When the (100) surface plane of tetragonal Ru2CuAl3 (P4/nmm, No. 129) (thickness t = 6.3 Å) is calculated with PBEsol, the density of states within about 0.2 eV of the Fermi level is 0.510 states/eV per atom.

When S substituting for O (2-fold site) in Sc2V2O7 (C2/m) (3.57% S) is calculated with PBEsol+U, the net spin moment of the cell is 8 μB and the largest spin moment on one atom is 1.284 μB.

Experiment gives NiSi (Pnma) a work function of 4.82 eV. We ran PBEsol on the (001) surface of MnP-type NiSi (Pnma) (5.5 Å film) and found that its work function is 4.32 eV.

We ran PET-OMat-S+D3(BJ) (machine-learned potential) on Ga2Al3P4As (Imm2) and found that its shear modulus (Hill average) is 46.31 GPa, its Young's modulus (Hill average) is 116.9 GPa, its Poisson's ratio (Hill average) is 0.262, its Vickers hardness (empirical estimate) is 6.994 GPa, its longitudinal speed of sound in a polycrystal is 6.538 km/s and its transverse speed of sound in a polycrystal is 3.711 km/s.

We ran HSE06 on the (100) surface of LaVO4 (P4/nbm) (5.7 Å film) and found that its calculated smallest direct gap is 4.924 eV.

We ran PBEsol on Ru6Al5P (Immm) and found that its elastic Debye temperature is 534.3 K.

When Hf3ZrS7Te (P3m1) is calculated with r²SCAN+D3(BJ) (remark: doubtful), the density of states within about 0.4 eV of the Fermi level is 0.161 states/eV per atom.

We ran PBEsol on MgZrCo (Cmcm) and found that its density of states within about 0.4 eV of the Fermi level is 0.750 states/eV per atom.

We ran HSEsol on the (11-20) surface of Hf2CSn (R3m) (9.9 Å film) and found that its work function is 3.62 eV.

We ran r2SCAN on W substituting for Ti in Ti2CGe (R-3m) (1 in 14) and found that its density of states within about 0.4 eV of the Fermi level is 0.533 states/eV per atom.

We ran BEEF-vdW on Ge on the In site (site 1 of 2) in tetragonal TaPt12In3 (P4/mmm, No. 123) (1 out of 6) (remark: doubtful: it includes the strain energy of another functional's geometry) and found that its substitution energy is 0.46 eV.

When the (100) surface plane of monoclinic Ba4PI5 (C2/m, No. 12) (thickness t = 10.1 Å) is calculated with optB88-vdW, the calculated smallest direct gap is 2.079 eV.

We ran HSE12s on neutral interstitial Zn in rhombohedral SrZn3Sb3 (R-3, No. 148) (periodic cell with 28 atoms) and found that its density of states within about 0.4 eV of the Fermi level is 0.208 states/eV per atom.

When Te on the S site (site 2 of 3) in trigonal Pb6S5Se (P-3m1, No. 164) (1 out of 15) is calculated with DD-PBE0, the calculated widest gap near the Fermi level is 0.714 eV and the calculated gap between filled and empty levels is 0.714 eV.

When Cd substituting for Ga in Mg6ZnGa (Amm2) (1 in 8) is calculated with r2SCAN, the density of states within about 0.4 eV of the Fermi level is 0.343 states/eV per atom.

We ran MACE-MPA-0 (machine-learned potential) on a neutral P vacancy in Sc2PBi (R-3m) (28-atom cell, from the pure elements) and found that its formation energy is 4.02 eV.

When the neutral Zr vacancy in trigonal Zr3RhCu2Al3 (P31m, No. 157) (periodic cell with 27 atoms) is calculated with AM05, the density of states within about 0.4 eV of the Fermi level is 0.777 states/eV per atom.

When the (11-20) surface plane of rhombohedral BaReF6 (R-3m, No. 166) (thickness t = 3.7 Å) is calculated with HSE06, the magnetic moment is 0.38 μB per atom.

When orthorhombic Ta2NbMo9 (Immm, No. 71) is calculated with r2SCAN, the volume is 16.1 Å³ per atom.

When TlSbTe2 (R-3m) is measured, the volume is 32.93 Å³/atom (diffraction). When monoclinic TlSbTe2 (C2/m, No. 12) is calculated with r2SCAN, the volume is 34.2 Å³ per atom.

When the (001) surface plane of monoclinic Sr3Si2As4 (C2/c, No. 15) (thickness t = 12.4 Å) is calculated with HSE06, the calculated band gap is 1.65 eV.

When Ge on the Ta site in orthorhombic ZrTaN3 (Pnma, No. 62) (1 out of 8) is calculated with PBEsol, the substitution energy is 5.11 eV.

We ran PBEsol on the neutral Ba vacancy (site 2 of 2) in trigonal Ba3Ti2PbO9 (P-3m1, No. 164) (periodic cell with 30 atoms) (remark: doubtful: the cell isn't fully relaxed) and found that its calculated widest gap near the Fermi level is 1.897 eV and its calculated gap between filled and empty levels is 0.000 eV.

When orthorhombic Sc4TaS2 (Cmcm, No. 63) is calculated with PET-MAD-S 1.6 (machine-learned potential), the bulk modulus is 82 GPa.

We ran HSE06 on the (100) surface plane of tetragonal CeRh2Ge2 (I4/mmm, No. 139) (thickness t = 4.1 Å) (remark: doubtful: it includes the strain energy of another functional's geometry) and found that its surface energy is 1.61 J/m².

We ran r²SCAN+D3(BJ) on a 2D form of trigonal FeC6Sn2N6 (P-3, No. 147) (2 monolayers) and found that its cleavage energy is 0.39 J/m².

We ran r²SCAN+rVV10+SOC on Nb on the Hf site (8-fold site) in hexagonal Hf5Ge3 (P63/mcm, No. 193) (1 out of 20) and found that its density of states within about 0.4 eV of the Fermi level is 0.479 states/eV per atom.

We ran r2SCAN on the neutral Hf vacancy (site 3 of 3) in trigonal Hf5TiC2N4 (P-3m1, No. 164) (periodic cell with 36 atoms) and found that its mean outward shift of the defect site's first shell of neighbours is 0.071 Å and its largest shift of a host atom is 0.072 Å.

We ran HISS on the (001) surface plane of monoclinic TiSnS4 (P21/c, No. 14) (thickness t = 12.2 Å) (remark: doubtful: it includes the strain energy of another functional's geometry) and found that its surface energy is -0.47 J/m².

We ran r2SCAN on the (001) surface of KLiO (Cmce) (9.6 Å film) and found that its electron affinity is 1.74 eV.

We ran r²SCAN+SOC on the (11-20) surface plane of hexagonal Zr4InGeN2 (P-6m2, No. 187) (thickness t = 8.1 Å) and found that its density of states within about 0.2 eV of the Fermi level is 0.512 states/eV per atom.

We ran r2SCAN on tetragonal FeNi2W (P4/mmm, No. 123) and found that its lattice constant a is 3.499 Å and its lattice constant c is 3.758 Å.